| compound | space group | system | method | atomic volume [Å3/atom] | experimental value |
|---|---|---|---|---|---|
| Ir6Ge2Si | P-6 | - | DFT (PBEsol) | 14 | - |
| Li4SrSb2 | R-3m | - | DFT (PBEsol) | 22 | - |
| SrLaAg2Pb2 | P-3m1 | - | DFT (r2SCAN) | 29 | - |
| MgTiN2 | R-3m | (0001) biaxial strain, ε = +2% | PET-OMAD-S (machine-learned potential) | 10 | - |
| Ag3AlGa2O6 | C2/m | - | HISS | 12 | - |
| Ra2AuInO4 | P4/mmm | +0.75% biaxial strain in the (110) plane | PET-MAD-S 1.6 (machine-learned potential) | 20 | - |
| Rh | R-3m | - | r2SCAN+D3(BJ) | 14 | Rh (Fm-3m): volume = 13.75 Å³/atom (diffraction) |
| InGaAsSb | I2_12_12_1 | - | MS1 | 29 | - |